Simulation summary

rutile (titania), uniaxial strain ε = -2% along [100]
functional: Buckingham (force field)
volume: 10 Å³/atom
measured: unstrained TiO2 (P42/mnm): volume = 10.38 Å³/atom (diffraction)

ZnBaAsF (space group P4/nmm)
functional: LDA
shear modulus (Hill average): 36.76 GPa
Young's modulus (Hill average): 93.50 GPa
elastic constant C11: 134.6 GPa
elastic constant C12: 32.06 GPa
elastic constant C13: 49.24 GPa

MoHfN₂ (space group P6̄), uniaxial strain ε = +3% along [0001]
functional: WC
volume: 12 Å³/atom

wurtzite GaP (space group P63mc)
functional: GFN1-xTB (tight binding)
energy relative to the zinc blende structure: 7.70 meV/atom

AgSe (space group Fm3̄m)
functional: SCAN
density of states within about 0.4 eV of the Fermi level: 0.468 states/eV per atom

indium(II) sulfide (InS) (space group C2/m)
functional: PBE+D3(BJ)
volume: 23 Å³/atom
measured: InS (Pnnm): volume = 23.29 Å³/atom (diffraction)

AlAuSe₂ (space group Pmn2₁), uniaxial strain ε = +2.4% along [100]
functional: rVV10
remark: doubtful: the k-points may have missed a band edge, or a crossing of bands
theoretical band gap: 0.4 eV

orthorhombic calcium dichloride (space group Pnnm), (010) biaxial strain, ε = -2.4%
functional: PBE
volume: 28 Å³/atom
measured: unstrained CaCl2 (Pnnm): volume = 28.09 Å³/atom (diffraction)

MgSO4 (space group Cmcm), -1% biaxial strain in the (001) plane
functional: LAK
theoretical band gap: 6.8 eV

Sn₃Se₅S, atomically thin sheet, in-plane strain: +1%, biaxial
functional: HSE06@PBE
remark: doubtful
electron affinity: 5.0 eV

Pb3HfNb2O9 (space group Cmmm), +1% biaxial strain in the (001) plane
functional: r2SCAN
longest distance from Nb to its first shell of neighbours: 2.071 Å
strain normal to the (001) plane: -0.637 %

InAuO (space group Cmme)
functional: r2SCAN
volume: 20 Å³/atom